{"compound": "stannite Cu2CdSnSe4", "space_group": "I-42m", "system": "on the lattice of Cu2ZnSnSe4", "experiment": "unstrained Cu2CdSnSe4 (I-42m): band gap 0.89 eV", "method": "MS2", "computed energy band gap [eV]": 0.0}
{"compound": "CdHgBr₄", "system": "nanosheet", "method": "HSE06@PBE", "computed energy band gap [eV]": 3.4}
{"compound": "platinum diselenide (PtSe₂)", "system": "nanosheet, +1.2% in-plane uniaxial strain perpendicular to the shortest lattice vector", "method": "GLLB-SC", "computed energy band gap [eV]": 1.9}
{"compound": "B1 strontium telluride", "experiment": "smallest direct gap 3.6 eV (optical spectroscopy)", "method": "DFT-PBEsol", "computed energy band gap [eV]": 1.6}
{"compound": "Al3P2As", "space_group": "P3m1", "method": "DFT-PBEsol", "computed energy band gap [eV]": 1.2}
{"compound": "Ti₆VSiC₄", "space_group": "P6̄m2, #187", "method": "rSCAN", "computed energy band gap [eV]": 0.0}
{"compound": "AuNbCGe", "space_group": "R3m, #160", "method": "DFT (LDA)", "computed energy band gap [eV]": 0.0}
{"compound": "anatase-type zirconia", "system": "biaxially strained by +3% in the (001) plane", "experiment": "ZrO2 (phase not stated): band gap 5.8 eV (gate oxide)", "method": "SCAN", "computed energy band gap [eV]": 4.1}
{"compound": "CdPO₃", "space_group": "R3, #146", "system": "uniaxial [0001] strain of +2.4%", "method": "PBE0@PBE", "computed energy band gap [eV]": 3.0}
{"compound": "CuZnW2O8", "space_group": "P2", "method": "DFT (LDA)", "computed energy band gap [eV]": 0.0}
{"compound": "SnGe₃Si₂N₈", "space_group": "Pm, #6", "system": "(001) plane strained biaxially by +3.6%, remaining dimensions unchanged", "method": "DFT-PBE", "computed energy band gap [eV]": 1.4}
{"compound": "AlBN₂", "space_group": "P4̄m2, #115", "method": "DFT-PBEsol", "computed energy band gap [eV]": 2.9}
{"compound": "Cr₂AlNbSe₆", "space_group": "R3, #146", "system": "(0001) plane strained biaxially by +1.5%, remaining dimensions unchanged", "method": "DFT-r2SCAN", "computed energy band gap [eV]": 0.0}
{"compound": "manganese telluride (MnTe)", "space_group": "Cmcm, #63", "experiment": "MnTe (P63/mmc): band gap 1.3 eV (roughly, an indirect gap, at liquid-helium temperature, on a bulk sample)", "method": "rSCAN", "computed energy band gap [eV]": 0.0}
{"compound": "GeWO₅", "space_group": "I4mm, #107", "method": "DFT-PBE", "computed energy band gap [eV]": 1.9}
{"compound": "NbRu₁₁", "space_group": "R32, #155", "method": "DFT-PBE", "computed energy band gap [eV]": 0.0}